We ran vdW-DF2 on a neutral Li interstitial in B5N4P (Imm2) (70-atom cell) and found that its theoretical widest gap near the Fermi level is 1.057 eV and its theoretical gap between filled and empty levels is 0.000 eV.
When Mg2B (P-3m1) is calculated with PET-OMat-S (machine-learned potential), the bulk modulus is 61 GPa.
We ran HSE on PtSi3P2 (P1) and found that its theoretical widest gap near the Fermi level is 1.013 eV and its theoretical gap between filled and empty levels is 1.013 eV.
When a neutral Zn vacancy in Zn3Al2Te6 (No. 146) (33-atom simulation cell) is calculated with DD-RSH-CAM, the theoretical gap between filled and empty levels is 1.399 eV.
When NaLi2LaP2 (No. 164) is calculated with GGA-PBEsol, the lowest optical phonon at the zone centre (negative if imaginary) is 115.9 cm⁻¹.
We ran MACE-MPA-0 (machine-learned potential) on Nb4CoNi5Al2 (No. 38) and found that its shear modulus (Hill average) is 74.06 GPa, its Young's modulus (Hill average) is 195.2 GPa, its highest zone-centre vibration of the computed cell is 392.9 cm⁻¹, its Poisson's ratio (Hill average) is 0.318, its longitudinal speed of sound in a polycrystal is 5.905 km/s and its transverse speed of sound in a polycrystal is 3.049 km/s.
We ran GGA-PBEsol on wurtzite HgSe (P63mc) and found that its bulk modulus is 51 GPa. Experimentally, HgSe (F-43m) has a bulk modulus of 53.8 GPa.
We ran DFT-LDA on a (100) slab of HgZnTe2 (No. 31) (8.9 Å thick layer) and found that its electron affinity is 4.30 eV.
We ran r2SCAN+D3(BJ) on a neutral Te vacancy (site 5 of 5) in HfTi4Te10 (No. 164) (45-atom simulation cell) and found that its mean outward shift of the defect site's first shell of neighbours is 0.308 Å and its largest shift of a host atom is 0.348 Å.
We ran GGA-PBEsol on Au at the Fe position in Cs4FeO3 (No. 2) (1 of 4 replaced) (remark: doubtful) and found that its theoretical widest gap near the Fermi level is 0.539 eV.
When Bi at the Mo position in wolframite-type magnesium molybdate (No. 13) (1 of 4 replaced) is calculated with MN15, the theoretical widest gap near the Fermi level is 2.530 eV, the theoretical gap between filled and empty levels is 0.000 eV, the net spin moment of the cell is 1 μB and the largest spin moment on one atom is 0.364 μB. Measurements on MgMoO4 (C2/m) find an optical gap of 4.97 eV (the energy at which the edge's Urbach tails converge, from 100 to 500 K, by optical absorption, on a single crystal).
We ran r²SCAN on a (010) slab of V6Mo2Mn (No. 12) (8.5 Å thick layer) and found that its mean distance to the nearest neighbour is 2.500 Å, its distance between the film's outermost nuclei is 6.477 Å and its shortest distance between two atoms is 2.465 Å.